First-principles data

Q: What does RPA give for CuMnO2 in C2/m (on the r2SCAN+U structure) (remark: Reuss's bound; only a stand-in for this quantity)?
A: The bulk modulus B$_0$ is 115 GPa.
When it is measured, the bulk modulus is 116 GPa (monoclinic distorted delafossite, powder, synchrotron XRD in diamond anvil cell).

Task: estimate the r2SCAN result for C15 ZrCr$_2$.
Answer: bulk modulus B$_0$ 82 GPa
As measured, it has a bulk modulus of 162 GPa (C15).

Q: What does revTPSS give for MAX-phase Ti$_2$GaN?
A: The bulk modulus B$_0$ is 172 GPa.
Measurements on it find a bulk modulus of 189 GPa (powder, synchrotron XRD in a diamond anvil cell to 50 GPa).

Task: estimate the optB88-vdW result for skutterudite RhSb$_3$.
Answer: bulk modulus B$_0$ 88 GPa
Experimentally, it has a bulk modulus of 95 GPa (skutterudite).

Task: estimate the PBE0 result for chalcopyrite CuGaSe$_2$.
Answer: bulk modulus B$_0$ 66 GPa
Experiment gives it a bulk modulus of 71 GPa (chalcopyrite).

Q: What does vdW-DF2 give for rutile MgF$_2$?
A: The bulk modulus B$_0$ is 95 GPa.
When it is measured, the bulk modulus is 100.93 GPa (rutile, polycrystal, 298 K, adiabatic, ultrasonic pulse).

Task: estimate the r²SCAN, Reuss's bound at 300 K result for Pt.
Answer: bulk modulus B$_0$ 258 GPa
Experimentally, Pt (Fm-3m) has a bulk modulus of 278.3 GPa (300 K).

Task: estimate the r²SCAN, Reuss's bound at 300 K result for orthorhombic Fe$_7$C$_3$ in Pnma.
Answer: bulk modulus B$_0$ 227 GPa
In the lab, Fe7C3 (hexagonal, ferromagnetic, P63mc) shows a bulk modulus of 186 GPa (300 K, powder XRD in diamond-anvil cell).

Task: estimate the rVV10 result for CuH in P6$_3$mc.
Answer: bulk modulus B$_0$ 104 GPa
Measurements on it find a bulk modulus of 72.5 GPa (298 K, DAC XRD compression).

Q: What does HSE06+D3 give for rock-salt CaTe?
A: The bulk modulus B$_0$ is 45 GPa.
Measurements on it find a bulk modulus of 41.8 GPa (high-pressure X-ray diffraction).

Q: What does HSE06+D3 give for γ-Ge$_3$N$_4$?
A: The bulk modulus B$_0$ is 273 GPa.
As measured, it has a bulk modulus of 295 GPa (γ, spinel, equation of state).

Q: What does HSE06+D3 give for corundum-type V2O3 in R-3c?
A: The bulk modulus B$_0$ is 238 GPa.
Experiment gives V2O3 (R-3c) a bulk modulus of 175 GPa (powder, X-ray diffraction under hydrostatic compression).

Q: What does r²SCAN+rVV10, Reuss's bound, as under hydrostatic pressure give for calcite-type CoCO$_3$?
A: The bulk modulus B$_0$ is 136 GPa.
Experimentally, it has a bulk modulus of 125 GPa (calcite structure, powder, 300 K, high-pressure energy-dispersive XRD).

Task: estimate the r²SCAN0 result for wolframite-type InNbO$_4$.
Answer: bulk modulus B$_0$ 199 GPa
In the lab, it shows a bulk modulus of 179 GPa (powder, synchrotron X-ray diffraction under pressure).

Q: What does PBE0 give for CdSiP$_2$ in I$\bar{4}$2d?
A: The bulk modulus B$_0$ is 84 GPa.
As measured, CdSiP2 (I-42d) has a bulk modulus of 97 GPa (chalcopyrite).

Q: What does rVV10 give for orthorhombic BeSiN$_2$ in Pna2$_1$?
A: The bulk modulus B$_0$ is 216 GPa.